DFT results

According to r²SCAN+rVV10, AcCdSnH (P3m1) has a cell volume per atom of 23 Å³ per atom.
At the r²SCAN level, Na2SrTa2O7 (I4/mmm) shows an electronic dielectric constant of 3.97, a lowest optical phonon frequency of 58 cm^-1 and a highest Γ-point phonon frequency including LO–TO splitting of 828 cm^-1.
At the Boltzmann equation in r²SCAN level, Na4Al3Ge3O12I (P-43n) (temperature: 300) shows an average lattice thermal conductivity at 300 K (r2SCAN) of 2.55 W/(m·K), a 300 K lattice thermal conductivity (LTC) in the lowest-κ direction from r2SCAN Boltzmann transport calculations of 2.55 W/(m·K), a highest-to-lowest directional ratio of lattice thermal conductivity κ_l at 300 K obtained by solving the BTE with r2SCAN force constants of 1.00, a mean ratio of phonon line width to phonon frequency at 300 K (DFT-BTE, r2SCAN) of 2.6 % and a coherence fraction κ_C/(κ_P + κ_C) at 300 K from r2SCAN BTE calculations of 18 %.
At the a constant relaxation time in r²SCAN with spin-orbit coupling level, Y2GeI2 (R-3m) (temperature: 600, doping: 20) shows an n-type Seebeck coefficient S (CRTA, n = 10²⁰ cm⁻³, T = 600 K) of -239 uV/K and a Seebeck coefficient at 600 K and a hole concentration of 10²⁰ cm⁻³ in the constant relaxation time approximation of 182 uV/K.
At the r²SCAN level, Ti2WGe2 (Pmc21, orthorhombic) shows a formation enthalpy of -0.4 eV atom⁻¹.
In the lab, SnF2 (C2/c) shows a formation enthalpy of -648.5 kJ/mol (298.15 K). According to r²SCAN, SnF2 (tin difluoride) (Ama2, orthorhombic) has a formation enthalpy of -2.4 eV atom⁻¹.
As measured, Bi2Se3 (Pnma) has a volume of 28.11 Å³/atom (diffraction). At the r²SCAN+rVV10 level, orthorhombic dibismuth triselenide (Pnma, orthorhombic) shows a cell volume per atom of 28 Å³ per atom.
According to r²SCAN+D4, Cd6Se5Br2 (I-4m2, tetragonal) has a crystallographic density D_x of 5.29 g/cm³ and an energy relative to competing phases of 19 meV per atom.